At the PBEsol+SOC level, cubic intermetallic WCo$_7$ in #225 shows a density of states within about 0.2 eV of the Fermi level of 1.068 states/eV per atom, a largest spin moment on one atom of 1.810 μB and a largest orbital moment on one atom, in size of 0.085 μB. According to DD-r2SCANH+SOC, hexagonal scandium indium sulfide (ScInS$_2$) in #194 has a theoretical smallest direct gap of 2.315 eV. At the HSE06 level, Cs2PbF2I4 in I4/mmm shows a lattice constant a of 8.335 Å, a lattice constant c of 11.16 Å, a density of 4.362 g/cm³ and a mean distance to the nearest neighbour of 2.900 Å. At the PET-OMat-S (machine-learned potential) level, orthorhombic intermetallic CoPt in #38 shows an energy of formation of -0.06 eV per atom. When CoPt (P4/mmm) is measured, the formation enthalpy is -25 kJ/mol (thermochemical compilation). According to r2SCAN, trigonal intermetallic NiAl$_4$ in #152 has a density of 3.551 g/cm³, a mean distance to the nearest neighbour of 2.386 Å, a lattice constant a of 6.041 Å, a lattice constant c of 7.396 Å and a mean distance from the Al site to its first shell of neighbours of 2.609 Å. According to LDA, tetragonal potassium sodium zinc fluoride (K$_2$NaZnF$_6$) in #87 has a density of states within about 0.2 eV of the Fermi level of 0.860 states/eV per atom. According to PBEsol, rhombohedral ordered GeS$_{0.25}$Te$_{0.75}$ in #160 (+1% (0001) biaxial strain) has a volume of 25.2 Å³ per atom. According to PBEsol, Hf2Ge in I4/mcm (+0.5% uniaxial strain along [001]) has an energy relative to the unstrained cell of 0.334 meV/atom and a uniaxial stress, positive in tension of 1.180 GPa. At the PBEsol level, orthorhombic intermetallic Co$_5$Fe$_3$ in #65 shows a spin polarisation near the Fermi level of -69.06 %, a magnetocrystalline anisotropy (positive for an easy axis) of 0.004 meV/atom, a magnetocrystalline anisotropy per volume (positive for an easy axis) of 0.064 MJ/m³, an orbital moment of the most magnetic element of 0.050 μB, a shear modulus (Hill average) of 84.05 GPa and a Young's modulus (Hill average) of 224.3 GPa. At the PET-OMAD-S (machine-learned potential) level, rhombohedral Cd$_3$PbSeTe$_3$ in #160 shows a volume of 35.4 Å³ per atom. At the r2SCAN level, Sr3CaCd4O8 in Pm shows a mean electron mass of 0.29 electron masses. At the r2SCAN level, cubic GeO$_4$Sc$_2$ in #227 (remark: doubtful: the cell is unstable against strain in DFT) shows an elastic constant C11 of 194.8 GPa, an elastic constant C12 of 115.7 GPa and an elastic constant C44 of -14.44 GPa.